DFT results

HSE gives Er3InC in Pm-3m (on the lattice of Er3InO) an electronic density of states near the Fermi level (within about 0.2 eV) of 0.076 states/eV per atom, a spin polarization around the Fermi energy of 3.99 % and a largest local spin magnetic moment μ_spin of 2.982 μ_B.
r2SCAN+D3(BJ) predicts that VPtSSe3 in Pm has a theoretical density of 7.041 g/cm³, a mean nearest-neighbor separation of 2.396 Å, a unit-cell edge length a of 5.787 Å, a lattice constant b of 3.572 Å, a cell parameter along the c axis of 5.876 Å and a conventional unit cell angle β of 90.25 degrees.
GGA-PBEsol predicts that BaCa3MgTe5 in Cm has an average distance from the Mg site to its 6 nearest neighbors of 3.052 Å.
HSE gives TaNbPt8 in P4/m an average volume per atom of 15 Å³/atom.
LDA predicts that HfRh2Cu in P4/mmm has an average volume per atom of 14 Å³/atom.
r2SCAN+rVV10 gives hexagonal BN (+3.6% shear, axes [11-20] and [0001]) an E(ε) − E(0) of 0.213 meV per atom and a τ of 0.217 GPa.
LDA predicts that Sr2CaPbS4 in P2/m has an average volume per atom of 25 Å³/atom.
PET-OMAD-S (machine-learned potential) gives La2PtSn3 in Imm2 a lowest q = 0 optical phonon frequency ν_opt (minus sign if imaginary) of -59.76 cm^-1.
LDA gives PdAgN2 in P6_3/mmc an average volume per atom of 12 Å³/atom.
r²SCAN gives CaMnRhP2 in I-4m2 a ΔEf of -0.9 eV per atom.
PET-OMAD-S (machine-learned potential) predicts that Lu3GeSe2 in Immm (cell parameters taken from Sc3GeSe2) (remark: without LO-TO splitting) has an ω_max(Γ) of 215 cm^-1.
DD-r2SCANH predicts that RbPbTlBr6 in P312 (under biaxial strain of -0.75% in the (11-20) plane) has a computed minimum direct energy gap of 3.595 eV.
PET-MAD-S 1.6 (machine-learned potential) predicts that Mg2PtZn in P4/mmm has an average volume per atom of 16 Å³/atom.
N12 gives Mg2Cd4TeSSe4 in C2/m an average volume per atom of 22 Å³/atom.
GFN1-xTB (tight binding) predicts that 3R-WS2 in R3m (remark: doubtful: it relaxed to a cell whose proportions differ from the given one's by over 8%) has a computed VBM–CBM gap of 1.8 eV. Measurements on it find an optical gap of 2.07 eV (3R).
GGA-PBEsol predicts that MgSrZn2O4 in I-42m has a θD from the mean sound velocity of 383.0 K.
GGA-PBEsol gives Cd3Pd in I4/mmm an electronic density of states near the Fermi level (within about 0.2 eV) of 0.306 states/eV per atom, an average band velocity magnitude at EF of 10.12 10⁵ m/s, an unscreened plasma energy averaged over polarisation directions of 7.431 eV, an ab-plane unscreened plasma frequency of 7.896 eV, a Drude ħω_p (c-axis component) of 6.401 eV and a direction-averaged ρλ of 10.16 10⁻¹⁶ Ω m².
SG4 gives tetragonal zircon BiVO4 in I4_1/amd an average volume per atom of 14 Å³/atom. In the lab, it shows a volume of 14.63 Å³/atom (diffraction).
r2SCAN0 gives InGa2As3 in P6_3mc (cell parameters taken from InGa2P3) a computed minimum direct energy gap of 2.150 eV.
PET-OMat-S (machine-learned potential) predicts that MgLaRu2Ge2 in P4mm has an elastic constant C44 of 18.99 GPa, a ν (Hill average) of 0.310, an aggregate compressional wave velocity VP of 4.398 km s⁻¹, a transverse elastic wave velocity in the polycrystal of 2.308 km s⁻¹ and a θD from the mean sound velocity of 282.5 K.
SevenNet-0 (machine-learned potential) gives In3Al2P2Sb3 in R3m (-3% biaxial strain in the (0001) plane) an E(ε) − E(0) of 13.82 meV per atom and a mean biaxial stress (tension positive) of -2.598 GPa.
r²SCAN predicts that alpha-GeTe (under biaxial strain of +0.5% in the (0001) plane) has a computed VBM–CBM gap of 0.6 eV. Measurements on unstrained GeTe (R3m) find an optical gap of 0.8 eV (crystalline, approximate absorption edge, probably Burstein-shifted above the true gap).
GGA-PBEsol predicts that Ba3GeSe5 in I4/mcm has a θD from the mean sound velocity of 209.2 K.
rVV10 predicts that V3Te2 in I4/mmm has a lowest q = 0 optical phonon frequency ν_opt (minus sign if imaginary) of 45.93 cm^-1.
GGA-PBEsol predicts that Hf4Al2Si3Ge in Cm has an electronic density of states near the Fermi level (within about 0.4 eV) of 0.398 states/eV per atom, a highest Gamma-point phonon wavenumber of the calculated cell of 437.3 cm^-1 and an energy relative to the composition-weighted average of Hf2AlSi2 and Hf2AlGe2 in their Immm forms of 3.526 meV per atom.
HSE predicts that Cd5S4Se in R3m has a ΔEf of -0.8 eV per atom.
r²SCAN gives Mg3Zn3SnO8 in C2/m (cell parameters taken from Mg3Zn3GeO8) (remark: without LO-TO splitting) an ω_max(Γ) of 637 cm^-1.
PET-OMAD-S (machine-learned potential) gives MgHgSi2P4 in I-4 an average volume per atom of 21 Å³/atom.
rVV10 gives Pb2Ca2IBr7 in Cm an average volume per atom of 35 Å³/atom.
HSE gives TaTi3Mo4 in Pmmm a computed VBM–CBM gap of 0.0 eV.
WC predicts that Pb3SnO6 in R-3 (at 1.5 GPa) has an average volume per atom of 14 Å³/atom.
HSE predicts that WAs2 in C2/m (+2% [010] uniaxial strain) has a lowest q = 0 optical phonon frequency ν_opt (minus sign if imaginary) of 123.3 cm^-1.